Computed values

C12H4Cl3O5S5 in P-1 was studied in r2SCAN+rVV10, where its electrons per atom (filled shells, S 3p) equals 3.2, its band centre from the valence band top (filled shells, S 3p) equals -5.18 eV, its electrons per atom (filled shells, Cl 3p) equals 4.9 and its band centre from the valence band top (filled shells, Cl 3p) equals -4.45 eV.

Po2ScTl in R-3m was studied in r2SCAN+rVV10, where its nearest neighbours (Sc–Po) equals 3.03 Å and its nearest neighbours (Tl–Po) equals 3.45 Å.

Within r2SCAN+rVV10 shifted to the HSE06 gap, K2AuBr7 in I4/mmm is found to have a theoretical onset above band gap of 0.17 eV, an onset of direct absorption at 10 per μm of 2.00 eV, a direct absorption at 589 nm of 13 per μm and an efficiency of an ideal solar cell 0.5 μm thick by direct absorption of 21.8 %.

Within r2SCAN+U, Ni2MnO2(BO3) in Pbam is found to have an electrons per atom (filled shells, Ni 3d) of 8.2, a band centre from the valence band top (filled shells, Ni 3d) of -3.33 eV, an electrons per atom (filled shells, Mn 3d) of 4.9, a band centre from the valence band top (filled shells, Mn 3d) of -3.82 eV, an electrons per atom (filled shells, B 2p) of 1.0 and a band centre from the valence band top (filled shells, B 2p) of -5.85 eV.

Br6ScU in C2/m was studied in r2SCAN+rVV10, where its energy of formation equals -1.8 eV/atom.

Within r2SCAN+rVV10 shifted to the HSE06 gap, As4Ba3Si in Pnma is found to have a refractive index at 589 nm (along a) of 4.81, a refractive index at 589 nm (along b) of 3.95 and a refractive index at 589 nm (along c) of 3.91.

CaMgN3Pu in P2_1/m was studied in r²SCAN, where its spin polarisation of current equals 100 %.

Within r²SCAN, Cu3O8P2 in P2_1/c is found to have a volume of 11 Å³/atom. In the lab, Cu3O8P2 (P-1) shows a volume of 10.82 Å³/atom (diffraction).

Within HSE, NiSi64 in P-43m is found to have a theoretical band gap with spin-orbit coupling of 0.99 eV.

Zn2P2O7 in P-1 was studied in HSE, where its theoretical least direct gap equals 6.53 eV and its theoretical band gap with spin-orbit coupling equals 6.03 eV.

Within HSE, O9Ra3Tl4 in R32 is found to have a theoretical least direct gap of 0.58 eV, a theoretical band gap with spin-orbit coupling of 0.55 eV and a theoretical least direct gap with spin-orbit coupling of 0.55 eV.

FeRhPt in Cmcm was studied in r²SCAN, where its net moment equals 1.4 μB/atom.